formula, space group, case, measured, theory, remark, result
K2CdZn2GeTe6, C2/c, -, -, DFT (r2SCAN), -, formation energy per atom -0.66 eV per atom
Ta4Tl3O12, "R-3m, no. 166", -, -, DFT (r2SCAN), -, V/N 15.6 Å3/atom
Ni4LiH5, "I4/m, no. 87", spin-orbit: if heavy, -, linear response in r²SCAN, -, electron-phonon coupling strength 0.47
nitric acid monohydrate, "R3c, no. 161", -, -, BSE on r²SCAN, -, linear dichroism at the N 1s absorption edge 21.76 Mb; BSE depth of the lowest-energy N K-edge XAS peak below the CBM 7.0 eV
ZrB, R-3m, -, -, DFT (r2SCAN), -, "current spin polarization (I_maj − I_min)/(I_maj + I_min) 0.00 %; ωp,min over all directions 2.05 eV; intraband plasma frequency maximised over crystal directions 4.33 eV; ρ0λ 18.3 10⁻¹⁶ Ω m²; ρ × λ (best axis) 13.8 10⁻¹⁶ Ω m²; resistivity times electron mean free path along the axis where the product is largest 54.9 10⁻¹⁶ Ω m²"
ZnCdSeS, "R3m, no. 160", -, -, DFT (r2SCAN), -, elastic shear modulus 22 GPa; elastic modulus (E) 59 GPa
PbSb2O6-type SrSb2O6, P-31m, "wavelength: 193, thickness: 2000, diameter: 80, bias: 5, gap: HSE06, bands: semilocal", -, "a photodiode's simulation (drift-diffusion, with HSE06's gap and AMSET on r²SCAN's bands)", -, photodiode 3 dB bandwidth 3.74 GHz; QE (λ = 193 nm) 100 %; efficiency-bandwidth product 3.74 GHz; J_sat 262.6 A/cm²
MgZn2BeO4, I-42m, -, -, DFT (r2SCAN), -, hydrostatic piezoelectric coefficient dh 0.0 pC/N; maximum shear-mode piezoelectric charge coefficient 10.5 pC/N; maximum thickness-shear electromechanical coupling coefficient k² 8.6 %
Au3AsS3, "P-3m1, no. 164", -, -, strained cells' stresses (r²SCAN+rVV10), -, longitudinal elastic stiffness given to AMSET 23 GPa
BN, P-6m2, -, optical gap = 6.04 eV (deep-UV cryogenic micro-photoluminescence of the exciton), hybrid DFT (HSE06), -, calculated energy gap 5.72 eV
PdBa2O3, "Immm, no. 71", -, -, r²SCAN+rVV10, -, formation energy per atom -2.26 eV per atom
GaSc4S3, "Pm-3m, no. 221", -, -, DFT (r2SCAN), -, formation energy per atom -1.74 eV per atom
Pt3Na2Sb, "P6_3/mmc, no. 194", -, -, DFT (r2SCAN), -, formation energy per atom -0.48 eV per atom
BiV2SbO8, C2, -, -, DFT (r2SCAN), -, calculated energy gap 2.08 eV
TiGe3O8, "Cmmm, no. 65", -, -, G0W0 with spin-orbit coupling, -, calculated energy gap 4.10 eV
ZrCaSe2, "R-3m, no. 166", -, -, DFT (r2SCAN), -, formation energy per atom -1.72 eV per atom
TaCaN2, "Fd-3m, no. 227", -, -, DFT (r2SCAN), -, V/N 12.0 Å3/atom
NbK2SbO6, "Fm-3m, no. 225", -, -, hybrid DFT (HSE06), -, formation energy per atom -2.08 eV per atom
SnGeTe2, R3m, "temperature: 300, bands: hse06, carriers: electrons, doping: 19", -, strained cells' stresses (r²SCAN+rVV10), -, longitudinal elastic stiffness given to AMSET 68 GPa
AgCs3, "P2_1/m, no. 11", -, -, DFT (r2SCAN), -, net spin moment 0.00 Bohr magnetons per atom
BiTeSe3, "P2_1/m, no. 11", -, -, "r²SCAN+rVV10, for the best-conducting or the mean polarisation", above a zero of ε1 at 0.53 eV that is too damped to count, lowest plasmon resonance energy (max-conductivity or avg. polarization) 16.63 eV
Sr2TiVO6, I4/mmm, -, -, r²SCAN+U, -, maximum local magnetic moment 0.75 Bohr magnetons; μ_0M_s 0.00 T; energy change from FM to the most stable non-FM ordering -18 meV per magnetic atom
GaLaN2, "Pna2_1, no. 33", -, -, "at 0 K, r²SCAN", -, largest clamped electro-optic coefficient 8.62 pm/V; maximum clamped n³r/ε (ε along the applied field) 6.40 pm/V; clamped Pockels figure of merit n³r maximised over direction 141.8 pm/V
GaInCs2Te4, "I-42m, no. 121", -, -, r²SCAN+rVV10, -, elastic shear modulus 12 GPa; elastic modulus (E) 29 GPa